{"formula": "Bi2Br9Cs3 perovskite", "xc": "optB86b-vdW", "mean atomic volume [Å³ per atom]": 38.0, "expt.": "volume = 38.79 Å³/atom (diffraction)"}
{"formula": "PbBiO2Cl", "sg": "Cmcm", "xc": "HSE06+D3", "mean atomic volume [Å³ per atom]": 18.8, "expt.": "volume = 19.49 Å³/atom (diffraction)"}
{"formula": "C2K2MgO6", "sg": "R-3m, no. 166", "xc": "r2SCAN+D3", "calculated E_g^dir [eV]": 4.90}
{"formula": "CrO6Sc3", "sg": "R-3, no. 148", "xc": "DFT-HSE06", "calculated band gap E_g [eV]": 5.02}
{"formula": "F2Pb", "sg": "Fm-3m, no. 225", "xc": "B3LYP", "Debye characteristic temperature [K]": 229, "expt.": "Debye temperature = 218 K (β)"}
{"formula": "zincblende AlP", "sg": "F-43m, no. 216", "xc": "vdW-DF3-opt2", "unit-cell edge length a [Å]": 5.486, "expt.": "a = 5.46 Å (cubic)"}
{"formula": "BaS2Sn", "sg": "P2_1/c, no. 14", "xc": "B3LYP", "calculated band gap E_g [eV]": 2.64, "expt.": "band gap = 2.4 eV (monoclinic)"}
{"formula": "eta′-Cu6Sn5", "xc": "LAK", "unit-cell edge length a [Å]": 11.241, "lattice constant b [Å]": 7.443, "lattice parameter c [Å]": 10.053, "unit cell parameter beta [deg]": 98.57, "expt.": "a = 11.022, b = 7.282, c = 9.827 Å (on the paper's own axes)"}
{"formula": "orthorhombic GeSe", "xc": "BLYP", "remark": "it relaxed far from the starting structure", "calculated E_g^dir [eV]": 1.82, "expt.": "smallest direct gap = 1.15 eV (single crystal, room-temperature absorption)"}
{"formula": "Cs2CuNbSe4", "sg": "Fddd, no. 70", "xc": "DFT-r2SCAN", "formation energy from the elements [eV per atom]": -1.18}
{"formula": "Al2Li3", "sg": "R-3m, no. 166", "xc": "r2SCAN+rVV10", "formation energy from the elements [eV per atom]": -0.19}
{"formula": "spinel CdIn2O4", "xc": "DFT (LDA)", "formation energy from the elements [eV per atom]": -1.71}
{"formula": "chalcopyrite LiInTe2", "sg": "I-42d", "xc": "r2SCAN+rVV10", "unit-cell edge length a [Å]": 6.441, "lattice parameter c [Å]": 12.598, "expt.": "a = 6.398, c = 12.46 Å"}
{"formula": "AgHf", "sg": "P4/nmm, no. 129", "xc": "r2SCAN, corrected for spin-orbit coupling", "formation energy from the elements [eV per atom]": -0.11}
{"formula": "FeNbSb half-Heusler", "xc": "DFT-HSE06", "bulk modulus B [GPa]": 192}
{"formula": "A15-type GeV3", "xc": "BLYP", "bulk modulus B [GPa]": 166, "expt.": "bulk modulus = 173 GPa (4.2 K)"}